Calculated properties

RPBE gives rock salt zirconium carbide a bulk modulus of 215 GPa. In experiments on it, the bulk modulus is 223.1 GPa (rock salt, single crystal, from stiffness constants). PET-OMat-S (machine-learned potential) gives Fe9Pt2Ge (Cmmm) a bulk modulus of 141 GPa. SevenNet-0 (machine-learned potential) predicts that HfTa2Nb2Si5 (R3m) (remark: doubtful: it relaxed to a cell whose proportions differ from the given one's by over 8%) has a bulk modulus of 145 GPa. PBEsol predicts that CoFe (Cmmm) has a bulk modulus of 219 GPa. Experiment gives CoFe (Pm-3m) a bulk modulus of 188 GPa (300 K).